- Li4ScOsO6 (C2/m): r2SCAN volume per atom 9.2 Å³ per atom
- Zr5TiO2 (P21): r2SCAN volume per atom 17.2 Å³ per atom
- Pd2PtCu (Cmmm, orthorhombic): r2SCAN volume per atom 14.3 Å³ per atom
- NaYFe2O6 (Pmn21, orthorhombic): r2SCAN+U volume per atom 10.5 Å³ per atom
- RbScO2 (P-3m1): HSE06 volume per atom 14.8 Å³ per atom; vs lab value: RbScO2 (P63/mmc): volume = 14.63 Å³/atom (diffraction)
- LiSrSb (Pnma, orthorhombic): r2SCAN+rVV10 volume per atom 27.1 Å³ per atom; vs lab value: volume = 27.29 Å³/atom (diffraction)
- SrFeGaO4 (P2/m, monoclinic): r2SCAN+U+rVV10 volume per atom 12.8 Å³ per atom
- CsPd3O4 (P4/mmm, tetragonal): r2SCAN volume per atom 19.8 Å³ per atom
- NaH4BO4 (C2, monoclinic): r2SCAN+rVV10 volume per atom 7.6 Å³ per atom; vs lab value: NaH4BO4 (P21/c): volume = 8.88 Å³/atom (diffraction)
- Na2Sn3Br8 (P-4m2, tetragonal): r2SCAN+rVV10 volume per atom 32.1 Å³ per atom
- Rb2HgNiCl6 (R-3m): r2SCAN+rVV10 volume per atom 26.1 Å³ per atom
- TaMo4Sn4 (I4/m): r2SCAN volume per atom 19.2 Å³ per atom